Calculated properties

BiInO3 (R-3) / DFT-HSE06 / calculated band gap Eg 2.9 eV
ordered Mg0.25Zn0.75O (P-43m) / HSE06@PBE / calculated band gap Eg 3.1 eV; vs expt.: Mg0.25Zn0.75O (alloy, P63mc): band gap 3.83 eV (film, optical absorption)
YCuSnSe2S (Cc), +1.2% biaxial strain in the (100) plane / B3LYP / calculated band gap Eg 2.4 eV
ScPtCuIn (F-43m) / WC / calculated band gap Eg 0.0 eV
VTa5Pt2 (P-4m2) / DFT-r2SCAN / calculated band gap Eg 0.0 eV
Sc2ZnAl (Pmma) / AM05 / calculated band gap Eg 0.0 eV
BaO2 (Cmcm), ε_[010] = -2.4%, uniaxial / DFT-HSE06 / calculated band gap Eg 4.3 eV
ordered RuGe0.25Si0.75 (R3), at 2 GPa / DFT (LDA) / calculated band gap Eg 0.2 eV